* LaYPd2 [Amm2]: DFT-r2SCAN cell volume per atom 23.9 Å³/atom
* In₂MgSSeTe₂ [P1]: DFT-r2SCAN crystallographic density Dx 4.631 g/cm3, mean NN distance 2.590 angstrom, lattice parameter along the a axis 6.059 angstrom, cell parameter along the b axis 6.209 angstrom, cell length c 7.283 angstrom, average distance between Se and its 3 nearest neighbours 2.622 angstrom
* Lu4S4TeSe [C2/m]: DFT-PBEsol cell volume per atom 26.0 Å³/atom
* rock-salt TiN [Fm-3m], +2.4% shear strain between [001] and [110]: AM05 mean density of states in a window of roughly ±0.2 eV centred on EF 0.402 states/eV per atom, average band velocity magnitude at EF 7.242 10⁵ m/s, free-carrier plasma energy averaged over all directions 7.873 eV, (ρλ)_avg over directions 5.945 10⁻¹⁶ Ω m², strain energy 2.911 meV per atom, tangential stress 4.074 GPa [observed: unstrained TiN (Fm-3m): plasma energy = 7 eV]
* SiV₅ [Cmmm]: PET-MAD-S 1.6 (machine-learned potential) (remark: without LO-TO splitting) highest Γ-point phonon frequency 380 cm^-1
* AlMnSn [Pnma]: DFT-PBEsol E_form 0.03 eV atom⁻¹
* I₂IrO [Immm]: HSE06+D3(BJ) calculated bandgap energy 0.00 eV
* Ir₃MoRu₃W [Amm2]: DFT-PBEsol K0 361 GPa
* La2Ru4ZnGe3 [P-4m2]: optB88-vdW calculated bandgap energy 0.00 eV
* rock-salt OSr [Fm3̄m], +3.6% shear deformation between [001] and [110]: WC (remark: without LO-TO splitting) highest Γ-point phonon frequency 221 cm^-1 [observed: unstrained OSr (Fm-3m): highest zone-centre phonon = 227 cm⁻¹ (infrared dielectric response)]
* RbLi2Sb [Fm-3m]: DFT-PBEsol K0 25 GPa
* BiMg₂O₆Sb [R3̄]: DFT-PBEsol (remark: doubtful) reciprocal of the direction-averaged inverse hole effective mass 1.229 mₑ
* fcc Au, +3% uniaxial strain parallel to [001]: DFT-PBEsol mean density of states in a window of roughly ±0.2 eV centred on EF 0.285 states/eV per atom, average band velocity magnitude at EF 13.37 10⁵ m/s, free-carrier plasma energy averaged over all directions 8.912 eV, free-carrier plasma energy in the ab plane 8.910 eV, c-axis Drude plasma frequency 8.915 eV, (ρλ)_avg over directions 8.389 10⁻¹⁶ Ω m² [observed: unstrained Au (Fm-3m): plasma energy = 9 eV (approximate, Drude plasma energy), plasma energy = 9 eV (Drude, interband term separate), plasma energy = 9.1 eV (Drude model parameter)]
* InNSc₂Y [P4/mmm], +0.75% uniaxial strain parallel to [110]: DFT-r2SCAN wavenumber of the lowest-lying optical phonon at the Brillouin zone centre (negative if imaginary) 112.2 cm^-1
* AgCuSn [R3̄m]: PET-MAD-S 1.6 (machine-learned potential) elastic tensor component C44 10.89 GPa, ν (Hill average) 0.373, longitudinal sound velocity vl (polycrystalline) 3.602 km/s, transverse sound velocity vt of the polycrystalline aggregate 1.622 km/s, Debye temperature from elastic wave velocities 203.3 K
* AlF₄Ga₂InO₄ [Amm2]: vdW-DF2 electron effective mass m* 0.29 mₑ
* C₆HfNbSi₄ [Cm]: optB88-vdW calculated bandgap energy 0.00 eV
* Au₃Zn [P6̄m2]: optB88-vdW cell volume per atom 17.0 Å³/atom [observed: Au3Zn (Cmce): volume = 16.26 Å³/atom (diffraction)]
* C₆HfSi₂V₃ [P3m1]: MACE-MPA-0 (machine-learned potential) cell volume per atom 11.9 Å³/atom
* Sb₃Sn [R3̄m]: r2SCAN+rVV10 calculated bandgap energy 0.00 eV
* MgAg2Al2 [C2/m], at 4.5 GPa: PET-OMat-S (machine-learned potential) cell volume per atom 16.9 Å³/atom
* AlCaGaZn₂ [Imm2]: DFT-r2SCAN cell volume per atom 18.8 Å³/atom
* AuBa₂N [R3m]: DFT-r2SCAN calculated smallest valence-to-conduction band gap at the same k-point 1.062 eV
* Al₃GdSn [I4mm]: DFT-r2SCAN magnetic moment per atom 1.48 μB per atom